compound	symmetry	system	experiment	functional	remark	volume per atom [Å3/atom]
In4Al2Sb3As3	P-4m2	-	-	GAM	-	32
Zr2TiCrN4	Imma	-	-	DFT (r2SCAN)	-	11
LuGeNO2	Imma	-	-	r2SCAN+rVV10	-	11
Ru5Cu2Ni	R-3m	-	-	DFT-PBEsol	-	13
Ti4WN5	I4/mmm	-	-	MACE-MPA-0 (machine-learned potential)	-	10
W2TiVO8	Cmmm	-	-	HISS	not the ground state	11
cassiterite (SnO2)	-	+3% (100) biaxial strain	unstrained SnO2 (P42/mnm): volume = 11.91 Å³/atom (diffraction)	rigid-ion Morse (force field)	-	12
Ba2LaAcO4I2	Pm	Amm2 ordering, 53% unlike pairs	-	DFT (r2SCAN)	-	27
CS2	P42/mnm	+0.75% biaxial strain in the (001) plane	-	HSE06+D3	-	31
TiTaMoIr	F-43m	-	-	DFT (r2SCAN)	-	16
ZrCuGe	P4/nmm	-	-	MACE-MPA-0 (machine-learned potential)	-	17
Zr2PbP	P63/mmc	-0.5% (10-10) biaxial strain	-	DFT (r2SCAN)	-	22
Cu3AsS3Se	Ama2	-	-	DFT-PBEsol	-	19
GeSe2	I-42d	at 4 GPa	-	PET-MAD-S 1.6 (machine-learned potential)	-	24
Y3Ir	Cmcm	-	-	MACE-MPA-0 (machine-learned potential)	-	27
LaIrSiP	P4/nmm	-	-	hybrid DFT (HSE06)	-	20
Zr5S4	I4/m	P = 20 GPa	-	DFT (r2SCAN)	-	17
ordered Mg0.8Hg0.2S	R-3m	-	-	DFT-PBEsol	-	18
CsKIn2F6	R3	-	-	DFT-PBEsol	-	19
ordered Hf0.75Ti0.25O2	R-3m	P = 12 GPa	-	DFT-PBEsol	-	10
Au2Cu2O3	I41/amd	-	-	DFT (r2SCAN)	-	13
C6H14Fe2N4O4Te2	P-1	-	-	rVV10	-	12
Hf2Nb2WC5	R3m	R3m ordering, 10% unlike pairs	-	PET-OMAD-S (machine-learned potential)	-	11
VSiC2	P3m1	-1% [11-20] uniaxial strain	-	MACE-MPA-0 (machine-learned potential)	-	11
Y3InN2	P63/mmc	at 16 GPa	-	DFT-PBEsol	-	16
ordered PbS0.2Te0.8	R-3m	-	-	PET-OMat-S (machine-learned potential)	-	34
KTl2TaSe4	I-42m	-	-	DFT-PBEsol	-	30
TiAuAl	P63/mmc	-0.75% biaxial strain in the (10-10) plane	-	EAM (force field)	-	18
Cd2SnPbPAs3	P1	+3% (001) biaxial strain	-	PET-OMat-S (machine-learned potential)	-	30
SC16 GaAs	Pa-3	-	GaAs (F-43m): volume = 22.59 Å³/atom (diffraction)	PET-OMat-S (machine-learned potential)	-	22
Ga5N2P2Sb	R3m	-	-	SevenNet-0 (machine-learned potential)	-	19
Sc4P2SbAsO16	Immm	-1.2% [010] uniaxial strain	-	SevenNet-l3i5 (machine-learned potential)	-	11